DFT results

| compound | symmetry | case | measured | functional | remark | volume [Å³ per atom] |
|---|---|---|---|---|---|---|
| barium platinum antimonide BaPt2Sb2 | No. 139 | - | - | MACE-MPA-0 (machine-learned potential) | - | 25.9 |
| xenon difluoride | No. 139 | - | - | LDA | - | 18.4 |
| Ni3Ag3Sn2 | P4mm | -1.2% biaxial strain in the (001) plane | - | r²SCAN | - | 15.6 |
| C6H16Al2Cl4N2 | No. 2 | under an applied pressure of 1.5 GPa | - | HSE06+D3(BJ) | doubtful: the cell isn't fully relaxed | 10.2 |
| RuNiF6 | R-3 | - | - | r²SCAN | - | 12.0 |
| wolframite-type NiMoO4 | P2/c | -1% biaxial strain in the (001) plane | - | SevenNet-l3i5 (machine-learned potential) | - | 11.0 |
| Cs2HfCl4Br2 | C2/m | - | - | PET-OMat-S (machine-learned potential) | - | 35.9 |
| Zr4WMn5 intermetallic | No. 123 | - | - | GGA-PBEsol | - | 15.0 |
| silver indium selenide | No. 84 | - | AgInSe2 (I-42d): volume 27.27 Å³/atom (diffraction) | r²SCAN | - | 33.6 |
| SiO2 | Ama2 | at 16 GPa | SiO2 (P3121) at ambient pressure: volume 12.58 Å³/atom (diffraction) | r²SCAN | - | 11.0 |
| Li2Tl2SiS6 | No. 9 | - | - | r²SCAN | - | 22.9 |
| ordered Ge0.9Sn0.1 | No. 82 | (001)-plane biaxial strain: +1.6% | - | PET-MAD-S 1.6 (machine-learned potential) | - | 24.5 |
| niobium telluride Nb5Te2 | No. 139 | (001)-plane biaxial strain: -2% | - | r2SCAN+D3(BJ) | - | 20.4 |
| Hf3CdC2 | P63/mmc | +1.6% biaxial strain in the (11-20) plane | - | PET-OMAD-S (machine-learned potential) | - | 15.9 |
| CdAg5Zn2 | I4/mmm | - | - | r²SCAN | - | 16.9 |
| silver cadmium indium selenide AgCd2InSe4 | No. 121 | - | - | r²SCAN | - | 28.4 |
| Y4Zn3Ga intermetallic | No. 166 | +3.6% uniaxial strain parallel to [1-100] | - | r²SCAN | - | 23.1 |
| L10 AuCu | P4/mmm | - | volume 14.39 Å³/atom (diffraction) | EAM (force field) | - | 14.4 |
| AuCd2 | Immm | - | - | GGA-PBEsol | - | 19.1 |
| In2Al2PAs3 | No. 65 | - | - | rMS-RPBEl | - | 20.4 |
| Sc3Sn intermetallic | No. 221 | - | - | GGA-PBEsol | - | 21.9 |
| C4H12I6O4Ta2 | No. 2 | - | - | r2SCAN+D3(BJ) | - | 17.3 |
| BaMn2Sn2 intermetallic | No. 139 | - | - | GGA-PBEsol | - | 24.4 |
| LaYScAlO6 | R3 | -1.5% uniaxial strain along [11-20] | - | PET-MAD-S 1.6+D3(BJ) (machine-learned potential) | - | 12.3 |